First-principles data

La3Zn2Sn2 in Immm, (100) slab, 8.9 Å film by PBEsol -> E_vac − E_F 3.3 eV
Mo5Cr3N8 in P3m1 by PET-OMat-S (machine-learned potential) -> G_Hill 190.7 GPa, polycrystalline Young's modulus (Hill) 471.6 GPa, second-order elastic constant C11 506.6 GPa, second-order elastic constant C12 160.2 GPa, second-order elastic constant C13 170.8 GPa, second-order elastic constant C33 695.3 GPa
HfTa2MoC4 in C2/m, (010) slab, 4.7 Å film by HSE12+SOC (remark: doubtful: it includes the strain energy of another functional's geometry) -> surface energy σ 3.6 J/m^2
BaZn2AlGe in I4mm, (100) slab, 6.7 Å film by r²SCAN -> surface energy σ 0.9 J/m^2
LaRhPdIn2 in P4/nmm, (100) surface, 9.1 Å film by vdW-DF3-opt1 (remark: doubtful: it includes the strain energy of another functional's geometry) -> surface energy σ 1.0 J/m^2
MnCoPt6 in P4/mmm by r²SCAN+rVV10 (remark: not the ground state) -> electronic density of states near the Fermi level (within about 0.4 eV) 0.730 states/eV per atom, spin polarisation in the vicinity of the Fermi level -2.67 %, largest on-site spin moment 4.171 Bohr magnetons
Mg4AuZn3 in R-3m by PBEsol -> electronic density of states near the Fermi level (within about 0.2 eV) 0.299 states/eV per atom
scheelite-type BaWO4, Ru_W defect, 10% Ru by r²SCAN -> net spin magnetization integrated over the cell 2 Bohr magnetons, largest on-site spin moment 0.926 Bohr magnetons
TaMn4Al3 in P4/mmm, (110) surface, 8.5 Å film by HSE06 (remark: doubtful: it includes the strain energy of another functional's geometry) -> surface energy σ 1.6 J/m^2
Sb6S3Se2Te4 in Cm by r²SCAN+rVV10 (remark: doubtful: it includes the strain energy of another functional's geometry) -> ΔH_f -0.2 eV per atom
NiHfP2 in P4/nmm, neutral C interstitial, 32-atom cell, from the pure elements by LDA (remark: doubtful: it includes the strain energy of another functional's geometry) -> ΔE_f 3.2 eV
Ba2SiO2S2 in P21/m by PBEsol -> hole effective mass m_h* harmonically averaged over directions 1.194 m0, G_Hill 22.93 GPa, polycrystalline Young's modulus (Hill) 58.71 GPa, Hill-averaged Poisson ratio 0.281, longitudinal sound velocity v_l (polycrystalline) 4.114 km/s
B5N2P2As in I-4m2 by PET-OMAD-S (machine-learned potential) -> bulk modulus B_0 199 GPa
Y3ZrIr8 in Cm, neutral Ir vacancy (site 2 of 4), 36-atom cell, from the pure elements by LDA (remark: doubtful: it includes the strain energy of another functional's geometry) -> ΔE_f 2.9 eV
L12 CrPt3 in Pm-3m by LDA -> cell volume per atom 14 A^3/atom; vs expt.: volume = 14.52 Å³/atom (diffraction)
Ti2Au in I4/mmm by HSE06 -> electronic density of states near the Fermi level (within about 0.2 eV) 0.285 states/eV per atom, ⟨v_F⟩ 5.729 10⁵ m/s
InAl3As3Sb in Pm, neutral Sb_As defect (next to 3 Al and 1 In), 32-atom cell by HISS -> computed widest band gap in the vicinity of the Fermi level 1.641 eV, computed HOMO-LUMO gap 1.641 eV
MgCdHgS3, thin (010)-oriented layer, about 8 Å thick ({100} on the underlying tetragonal axes) by r²SCAN -> EA 4.2 eV
WMo2Si6 in Fmmm, (001) slab, 13.6 Å film by HSE06 -> electronic density of states near the Fermi level (within about 0.2 eV) 0.187 states/eV per atom
FrCuF3 in I4/mcm, (100) slab, 9.9 Å film by r²SCAN -> mean nearest-neighbour distance 2.096 Å, separation of the film's two opposite outermost atomic planes 8.894 Å, shortest nearest-neighbor distance 1.808 Å
NpTe in Pm-3m, Br_Te defect, 1 in 16 by r²SCAN -> electronic density of states near the Fermi level (within about 0.4 eV) 0.864 states/eV per atom, spin polarisation in the vicinity of the Fermi level 76.45 %, net spin magnetization integrated over the cell 78.98 Bohr magnetons, largest on-site spin moment 4.435 Bohr magnetons
Co4PtNi4 in I4/mmm by PBEsol -> cell volume per atom 11 A^3/atom
BaCuSn in P-6m2, neutral Ba vacancy, 24-atom cell, from the pure elements by PET-OMat-S (machine-learned potential) -> ΔE_f 2.8 eV
HgZn2S2Se in P3m1, (11-20) slab, 4.0 Å film by r²SCAN+SOC (remark: doubtful: it includes the strain energy of another functional's geometry) -> surface energy σ 0.3 J/m^2
MgZnPb4Sn2Se4S4 in Pm by PBEsol -> ΔH_f -0.6 eV per atom
TaWReS6 in Cm, two-dimensional structure, 2 layers by r²SCAN+D3(BJ) -> mean nearest-neighbour distance 2.399 Å, out-of-plane distance between the outermost atoms 9.388 Å, average interlayer spacing 6.212 Å
AgCu2AuSn2 in Cmcm, (010) slab, 12.6 Å film by HSE06 -> electronic density of states near the Fermi level (within about 0.2 eV) 0.243 states/eV per atom
LiAgCl2 in P-4m2, Te_Cl defect, 1 in 16 by r²SCAN+D4 -> net spin magnetization integrated over the cell 1 Bohr magnetons, largest on-site spin moment 0.399 Bohr magnetons
La2PtSe in P63/mmc, (11-20) surface, 8.2 Å film by PBEsol -> computed bandgap energy 0.0 eV
IrNi3Si2 in Pmc2_1, Cu_Ni defect (next to 8 Ni and 5 Si), 1 in 12 by MACE-MPA-0 (machine-learned potential) -> substitutional energy 0.5 eV
Cr3Rh7 in C2/m, (100) slab, 13.2 Å film by vdW-DF-cx (remark: not the ground state; doubtful: it includes the strain energy of another functional's geometry) -> surface energy σ 3.0 J/m^2
Ru4CuAl5 in P4/m, (101) slab, 11.0 Å film by HSE06 -> E_vac − E_F 4.1 eV